Calculated properties

| formula | symmetry | system | functional | remark | average volume per atom [Å³ per atom] | expt. |
|---|---|---|---|---|---|---|
| In3MgBa2 | Cm, No. 8 | at p = 2 GPa | HSE12s+SOC | - | 31.4 | - |
| LaInRb2I6 | R3, No. 146 | at p = 1 GPa | MACE-MPA-0+D3(BJ) (machine-learned potential) | doubtful: it relaxed to a cell whose proportions differ from the given one's by over 8% | 43.2 | - |
| GaIn3SbAs3 | R3m, No. 160 | - | HSE06 hybrid DFT | - | 28.6 | - |
| In3Ti5 | Cmmm, No. 65 | - | PET-OMat-S (machine-learned potential) | - | 18.8 | - |
| Al2Ga3InP2As4 | P1, No. 1 | - | DFT-LDA | - | 22.2 | - |
| SrPdCu4 | P-6m2 | - | HSE06 hybrid DFT | - | 16.8 | - |
| Ti2NbSiC4 | P3m1, No. 156 | - | r²SCAN+D3(BJ) | - | 12.5 | - |
| MnHfSc2 | P4/mmm, No. 123 | - | HSE06 hybrid DFT | doubtful | 22.5 | - |
| InBN2 | P-4m2, No. 115 | - | PET-MAD-S 1.6 (machine-learned potential) | - | 9.9 | - |
| CrTi5 | Cmmm, No. 65 | - | r2SCAN meta-GGA | - | 16.2 | - |
| MoPt2Se4Te2 | C2/m | - | optPBE-vdW | - | 24.4 | - |
| AgRbTe | P6_3/mmc, No. 194 | - | GAM | - | 38.1 | - |
| GeSi5 | I-4m2, No. 119 | under uniaxial strain of -1.6% in the [001] direction | GFN1-xTB (tight binding) | - | 22.2 | - |
| CoY2Ge | Amm2, No. 38 | - | PET-OMat-S (machine-learned potential) | - | 21.5 | - |
| KVBr4Cl2 | I-4m2 | - | DFT (PBEsol) | - | 29.7 | - |
| Al6PAs5 | C222, No. 21 | - | r²SCAN+D3(BJ)-ATM | - | 22.2 | - |
| In2AuPd | P-3m1, No. 164 | (0001) plane strained biaxially by -3% | PET-OMat-S (machine-learned potential) | - | 21.6 | - |
| Zr3HfSe6Te2 | P3m1, No. 156 | (0001) plane strained biaxially by +0.75% | r²SCAN+D3(BJ) | - | 27.1 | - |
| SiC | P3m1 | - | r²SCAN+D3(BJ)-ATM | - | 10.3 | SiC (27-layer polytype, R3m): volume = 10.34 Å³/atom (diffraction) |
| TaTi4C4 | I4/m, No. 87 | - | OFR2 | - | 11.4 | - |
| Sn2PbZnP3Sb | P1, No. 1 | - | DFT (PBEsol) | - | 26.7 | - |
| InScY2N4 | Cmmm, No. 65 | at p = 2 GPa | r2SCAN meta-GGA | - | 13.3 | - |
| Mg4STe3 | Pmm2, No. 25 | - | DFT (PBEsol) | - | 30.2 | - |
| MoPd | Pmma | - | MACE-MPA-0 (machine-learned potential) | - | 15.3 | - |